Simulation summary

Crystal	Space group	System	Theory	Remark	Result	experimental value
HfMo2O8Zr	P2/m	-	CHGNet 0.3.0+D3(BJ) (machine-learned potential)	-	bulk elastic modulus 239 GPa	-
Pb2STe	R-3m	-	DFT (PBEsol)	-	volume per atom 29.3 Å^3/atom	-
rubidium-intercalated graphite (C8Rb)	-	-	PBE+D3	-	calculated bandgap 0.00 eV	band gap = 0 eV (a metal, no gap)
C5NbTa4	R-3m	-2% strain applied along the [0001] axis	DFT (PBE)	-	density of states within about 0.2 eV of the Fermi energy 0.355 states/eV per atom; energy relative to the unstrained structure 6.251 meV atom⁻¹; σ_uniaxial (tensile > 0) -8.985 GPa	-
Mo2SeTe3	-	sheet	r2SCAN meta-GGA	-	calculated bandgap 1.23 eV	-
GePt2	P6_3/mmc	at a pressure of 6 GPa	DFT (PBEsol)	-	cell length a 4.253 angstrom; unit-cell edge length c 5.649 angstrom; calculated density 17.36 g/cm^3; mean nearest-neighbour (NN) spacing 2.579 angstrom; average first-shell bond length around the Pt site 2.786 angstrom	-
B3 HfN	-	-	DFT (PBEsol)	doubtful	Fermi-surface average of v_F 7.499 10⁵ m/s	-
Al2FeLaO6	Fm-3m	-	RPBE	not the ground state	calculated bandgap 0.00 eV	-
GeIr4Si3	R3	-	DFT (PBE)	doubtful	density of states within about 0.2 eV of the Fermi energy 0.100 states/eV per atom	-
MoN2Ti	P-3m1	-	DFT (PBE)	-	volume per atom 9.9 Å^3/atom	-
ZnGePAs	I212121	+2% uniaxial strain along [010], other dimensions held	rev-vdW-DF2	-	calculated lowest direct bandgap 0.244 eV	-
Cr2Ga3Hf3	P6_3/mcm	-	DFT (PBE)	-	volume per atom 16.8 Å^3/atom	-
C40 CrSi2	-	-	DFT (PBEsol)	-	calculated lowest direct bandgap 0.513 eV	smallest direct gap = 0.67 eV (optical absorption)
Ga4Se7Sn	Pc	-	r2SCAN meta-GGA	-	cell length a 7.646 angstrom; lattice parameter b 6.745 angstrom; unit-cell edge length c 13.15 angstrom; calculated density 4.852 g/cm^3; mean nearest-neighbour (NN) spacing 2.428 angstrom; angle β between the conventional lattice vectors a and c 106.5 deg	a = 7.577, b = 6.666, c = 13.023 Å (293 K, X-ray diffraction, on the paper's own axes), density = 5.009 g/cm³ (monoclinic, single crystal, X-ray density)
Cd5HgSe5Te	Cm	-	DFT (PBEsol)	-	average distance from the Hg site to its 4 nearest neighbors 2.659 angstrom	-
CuTi2W3	C2	at a pressure of 6 GPa	DFT (PBEsol)	-	volume per atom 14.9 Å^3/atom	-